Computed values

Formula	Space group	Case	observed	Functional	Remark	Result
stannite-type CZTSe	-	Si-for-Cu substitution, 25% Si doping	undoped Cu2ZnSnSe4 (kesterite): band gap = 1.0 eV (direct)	HSE06	-	calculated largest energy gap near the Fermi level 0.864 eV; calculated gap between the highest occupied and lowest unoccupied levels 0.000 eV
InGa3N4	I-42m	neutral F interstitial, 32-atom cell	InGa3N4 (alloy, P63mc): band gap = 2.55 eV (film, 105 nm, 295 K, optical transmission)	r2SCAN	-	calculated largest energy gap near the Fermi level 1.448 eV; calculated gap between the highest occupied and lowest unoccupied levels 0.000 eV
trigonal Ba3SrNb2O9	P-3m1	C-for-O substitution (6-fold site), 1/18 substitution	-	r2SCAN	-	calculated largest energy gap near the Fermi level 0.631 eV; calculated gap between the highest occupied and lowest unoccupied levels 0.631 eV
tetragonal GeS2 (germanium disulfide)	I-42d	-	GeS2 (amorphous): optical gap = 3.2 eV (298 K, approximate)	GW (G0W0@r2SCAN)	-	calculated largest energy gap near the Fermi level 4.315 eV; calculated gap between the highest occupied and lowest unoccupied levels 4.315 eV
rhombohedral Cs4SSe	R-3m	-	-	MGGAC	-	calculated largest energy gap near the Fermi level 2.764 eV; calculated gap between the highest occupied and lowest unoccupied levels 2.764 eV
orthorhombic MgCdSTe	Pmm2	-	-	DSH	-	calculated largest energy gap near the Fermi level 2.457 eV; calculated gap between the highest occupied and lowest unoccupied levels 2.457 eV
tetragonal MgCdZn2Se4	I-42m	Ag-for-Mg substitution, 1/5 substitution	-	SCAN+rVV10	doubtful: the cells may be in different spin or electronic states, so their differences needn't come from the stated change	calculated largest energy gap near the Fermi level 1.474 eV
V2Si2O7	Fd-3m	F substituting for O (next to 4 V), 1 in 28	-	PBEsol	-	calculated largest energy gap near the Fermi level 0.525 eV; calculated gap between the highest occupied and lowest unoccupied levels 0.000 eV
orthorhombic HfZr3O8	C222	Nb-for-Zr substitution (site 1 of 2), 1/12 substitution	-	HSE03	-	calculated largest energy gap near the Fermi level 3.697 eV; calculated gap between the highest occupied and lowest unoccupied levels 1.345 eV; net spin magnetic moment per cell 1 μB; maximum local spin moment 0.569 μB
CdHg2ZnS4	R3m	-	-	r2SCAN	-	calculated largest energy gap near the Fermi level 0.627 eV; calculated gap between the highest occupied and lowest unoccupied levels 0.627 eV
alpha-cristobalite GeO2	P41212	Rh substituting for Ge, 1 in 8	undoped GeO2 (rutile, P42/mnm): band gap = 4.68 eV	DD-PBE0	doubtful	calculated largest energy gap near the Fermi level 4.151 eV
orthorhombic MgVO3	Cmcm	-	-	LDA	-	calculated largest energy gap near the Fermi level 2.501 eV; calculated gap between the highest occupied and lowest unoccupied levels 0.667 eV
tetragonal MgHgSi2As4	I-4	Ga-for-Si substitution (site 2 of 2), 1/16 substitution	-	HSE06	-	calculated largest energy gap near the Fermi level 1.442 eV; calculated gap between the highest occupied and lowest unoccupied levels 0.000 eV
monoclinic CdZn2Te3	Cc	Hg-for-Cd substitution, 1/6 substitution	-	r2SCAN	-	calculated largest energy gap near the Fermi level 1.387 eV; calculated gap between the highest occupied and lowest unoccupied levels 1.387 eV
BaCuP2O7	P-1	neutral O vacancy (site 6 of 7), 44-atom cell	-	DD-r2SCANH	-	calculated largest energy gap near the Fermi level 4.293 eV; calculated gap between the highest occupied and lowest unoccupied levels 4.293 eV; net spin magnetic moment per cell 4 μB; maximum local spin moment 0.850 μB
LiNbO3-type zinc metagermanate	-	-	-	revPBE0	-	calculated largest energy gap near the Fermi level 4.342 eV; calculated gap between the highest occupied and lowest unoccupied levels 4.342 eV